With GGA-PBEsol, we obtain for cubic BaTiO3 a calculated band gap of 1.71 eV. Measurements on it find a band gap of 3.41 eV (thermal gap from high-temperature equilibrium conductivity (above 600 C), conductivity minimum vs PO2).
Calculations on LuPd3 [No. 221] with rev-vdW-DF2 yield a calculated band gap of 0.00 eV. In the lab, it shows a band gap of 0 eV (a metal, no gap).
Calculations on a two-dimensional structure of BiSbSeTe2 [No. 12] (2-layer) with HSE yield a calculated band gap of 0.81 eV.
Calculations on a two-dimensional structure of Ga4TeSe3 [No. 8] (number of layers: 1) with r2SCAN+D3(BJ) yield a calculated band gap of 2.10 eV.
With vdW-DF, we obtain for the (110) facet of 3C-SiC [No. 216] (H-capped slab of thickness 9.3 Å) a calculated band gap of 2.34 eV. As measured, bulk SiC (β, sphalerite, F-43m) has a band gap of 2.3 eV (298 K).
Calculations on the (11-20) facet of alpha-GeTe (6.3 Å thick layer) with HSEsol yield a calculated band gap of 0.99 eV. When bulk GeTe (R3m) is measured, the optical gap is 0.8 eV (crystalline, approximate absorption edge, probably Burstein-shifted above the true gap).
With r²SCAN, we obtain for rutile HfO2 [P42/mnm] a calculated band gap of 4.55 eV. Experimentally, HfO2 (monoclinic, P21/c) has a band gap of 5.7 eV.
With r2SCAN+rVV10, we obtain for PbZnO2 [No. 99] a calculated band gap of 1.74 eV.
Calculations on K2AlInTe4 [No. 121] with PBEsol0 yield a calculated band gap of 2.53 eV.
With r2SCAN+D4, we obtain for the (111) facet of L12 Ag3In (9.8 Å thick layer) a calculated band gap of 0.00 eV.
Calculations on the (010) facet of Li3Al2GaO6 [No. 12] (4.3 Å thick layer) with GGA-PBEsol yield a calculated band gap of 2.43 eV.
Calculations on the (010) facet of CaMgC2N4 [No. 12] (6.9 Å thick layer) with GGA-PBEsol yield a calculated band gap of 3.31 eV.
With HSE06@PBE, we obtain for the (010) surface of monoclinic Ga2S3 [Cc] (13.1 Å film) a calculated band gap of 2.73 eV. Measurements on bulk Ga2S3 (Cc) find a band gap of 2.8 eV.
Calculations on the (010) facet of In2GaAlAs3P [No. 8] (8.2 Å thick layer) with PBE0@PBE yield a calculated band gap of 2.44 eV.
With GGA-PBEsol, we obtain for the (11-20) surface of GaAl4Sb5 [R3m] (4.3 Å film) a calculated band gap of 1.30 eV. As measured, Al0.8Ga0.2Sb (alloy, F-43m) has a band gap of 1.49 eV (300 K, cast ingot, p-type 8.6e17 to 2.8e18 cm-3, optical).
Calculations on Pb3SSe2 [No. 164] with HSE06@PBE yield a calculated band gap of 0.77 eV.